cubic MgZrPd₂ [Fm3̄m, cubic] was studied in PET-MAD-S 1.6 (machine-learned potential), where its polycrystalline longitudinal sound velocity equals 4.297 km/s, its transverse elastic wave velocity in the polycrystal equals 1.791 km/s and its Θ_D (elastic) equals 233.1 K.

Within DFT-HSE06, monoclinic Li₃PSSe₃ [Cm, monoclinic] (remark: doubtful) is found to have a m_e* of 1.01 m_0.

As measured, ZnS (P63mc) has a volume of 19.76 Å³/atom (10-layer polytype, diffraction). Within Stillinger-Weber (force field), 10H-ZnS [P63mc] is found to have a V/N of 19.8 Å^3/atom.

Measurements on unstrained Cu2CdGeSe4 (α, stannite type, I-42m) find a band gap of 1.2 eV. tetragonal copper cadmium germanium selenide ((001) biaxial strain, ε_∥ = +2%, ε_⊥ = 0) was studied in DFT-HSE06, where its calculated lowest direct bandgap equals 0.698 eV.

Within DFT-PBEsol, rhombohedral Mn₃GaVSe₈ [R3m, rhombohedral] ((0001) plane strained biaxially by -0.5%) (remark: doubtful) is found to have a unit-cell parameter a of 7.100 Å, a lattice constant c of 16.90 Å, a crystallographic density D_x of 6.194 g cm⁻³, a mean nearest-neighbour distance of 2.381 Å, a shortest Mn–neighbor distance in the first coordination shell of 2.372 Å and a longest Mn–X distance (X = first-shell neighbor) of 2.858 Å.

rhombohedral Cd₅S₂SeTe₂ [R3̄m, rhombohedral] was studied in DFT-PBEsol, where its DOS near E_F (about ±0.2 eV) equals 0.231 states/eV per atom.

Experimentally, unstrained Li3N (P6/mmm) has a volume of 11.36 Å³/atom (diffraction). Within PET-OMAD-S (machine-learned potential), hexagonal trilithium nitride (Li₃N) [P6/mmm, hexagonal] ((0001) plane strained biaxially by -2%) is found to have a V/N of 10.4 Å^3/atom.

double perovskite MgLa₂GeO₆ ((0001) plane strained biaxially by -1%) was studied in MACE-MPA-0 (machine-learned potential), where its V/N equals 11.9 Å^3/atom.

Within HISS+SOC, triclinic Pb₄Sb₆S₁₃ [P1, triclinic] (at 1.5 GPa) is found to have a m_e* of 0.31 m_0.

orthorhombic Ir₃Fe₃Pd [Cmcm, orthorhombic] (with the lattice vectors of Ir₃Fe₃Ni) was studied in DFT-PBEsol, where its total magnetic moment per atom equals 0.00 μB/atom.

tetragonal Hf₂ZrTiO₈ [P4̄2m, tetragonal] ((001) plane strained biaxially by -0.5%) was studied in r²SCANh, where its calculated VBM–CBM gap equals 4.79 eV.

Within r²SCAN+rVV10, trigonal TaNbHf₂Se₆Te₂ [P3m1, trigonal] is found to have a DOS near E_F (about ±0.4 eV) of 0.376 states/eV per atom.

tetragonal LaNd₂SnO [P4/mmm, tetragonal] ((001) plane strained biaxially by -1%) was studied in DFT-PBEsol, where its lattice strain perpendicular to the (001) planes equals 0.614 %.

LaHgGa2Al4 [P4/mmm] was studied in PBEsol+D3, where its V/N equals 19.9 Å^3/atom.

triclinic C₆H₈Ga₂O₄ [P1̄, triclinic] was studied in r²SCAN+D3(BJ), where its V/N equals 9.7 Å^3/atom.

cubic NpAl₃ [Pm3̄m, cubic] (uniaxially strained by +4.5% along [110], zero transverse strain) was studied in DFT-PBEsol (remark: not the ground state), where its mean nearest-neighbour distance equals 2.979 Å, its shortest Al–neighbor distance in the first coordination shell equals 2.979 Å and its longest Al–X distance (X = first-shell neighbor) equals 3.113 Å.